Calculated properties

Q: What does DFT (r2SCAN) give for Al2CuCo (I4/mmm, tetragonal)?
A: The formation energy is -0.37 eV per atom.

Q: What does r²SCAN+D3(BJ) give for ZrTe2 (P63mc)?
A: The bulk modulus is 25 GPa.

Q: What does MACE-MPA-0 (machine-learned potential) give for CuMnZr2 (I4/mmm, tetragonal)?
A: The configurational energy relative to the ordered P4/mmm structure containing 33% unlike pairs is 42.58 meV atom⁻¹.

When BeO (P63mc) is measured, the volume is 6.90 Å³/atom (diffraction).
Task: estimate the DFT (r2SCAN) result for B1 beryllium monoxide.
Answer: average volume per atom 6.0 Å^3/atom

Task: estimate the DFT (r2SCAN) result for AgBa2B2O6 (C2/m, monoclinic).
Answer: average volume per atom 14.3 Å^3/atom

Task: estimate the optB88-vdW result for NiCoFe5 (Cm, monoclinic) (under biaxial strain of -1.5% in the (100) plane).
Answer: D(E) averaged from about 0.2 eV below to about 0.2 eV above EF 0.882 states/eV per atom, spin polarization P close to the Fermi level -58.99 % and max. atomic spin moment ms 2.648 Bohr magnetons

Q: What does hybrid DFT (HSE06) give for TaSn2Al3Ca3O14 (P321, trigonal)?
A: The formation energy is -2.70 eV per atom.

Task: estimate the DFT (PBEsol) result for PdCr2Te4 (C2/m) (on the lattice of PdTi2Te4).
Answer: D(E) averaged from about 0.2 eV below to about 0.2 eV above EF 0.507 states/eV per atom, spin polarization P close to the Fermi level 23.16 % and max. atomic spin moment ms 2.818 Bohr magnetons

Q: What does hybrid DFT (HSE06) give for La4Ag2PbGa (R-3m)?
A: The D(E) averaged from about 0.2 eV below to about 0.2 eV above EF is 0.752 states/eV per atom.

Task: estimate the PET-OMat-S (machine-learned potential) result for Ga2Ir4Ba4SiGe (I4mm, tetragonal).
Answer: elastic stiffness coefficient c44 30.02 GPa, polycrystalline Poisson's ratio ν (Hill average) 0.223, longitudinal wave velocity of the polycrystalline aggregate 3.449 km/s, polycrystalline shear wave velocity 2.060 km/s and Debye temperature (elastic) 224.5 K

Task: estimate the hybrid DFT (HSE06) result for WZrS3Se (Pm, monoclinic) (uniaxial strain ε = +3% along [001]).
Answer: D(E) averaged from about 0.2 eV below to about 0.2 eV above EF 0.282 states/eV per atom

Task: estimate the hybrid DFT (HSE06) result for GeBi2S2Te2 (Pmm2, orthorhombic) (under 2 GPa).
Answer: average volume per atom 28.7 Å^3/atom

Q: What does MS-PBEl give for C8H6Cl2N2 (Pca21, orthorhombic)?
A: The electron effective mass m* is 2.23 m_e.

Task: estimate the DFT (LDA) result for PbTe (P63/mmc) (+2% uniaxial strain along [0001]).
Answer: energy relative to the unstrained structure 2.183 meV atom⁻¹ and uniaxial stress (+ tensile, − compressive) 1.043 GPa

Task: estimate the r²SCAN+D3(BJ)-ATM result for In2La4O (I4/mmm, tetragonal).
Answer: formation energy -1.25 eV per atom

Task: estimate the HSE12s result for HgNi2Sc3 (P4/mmm, tetragonal).
Answer: average volume per atom 17.7 Å^3/atom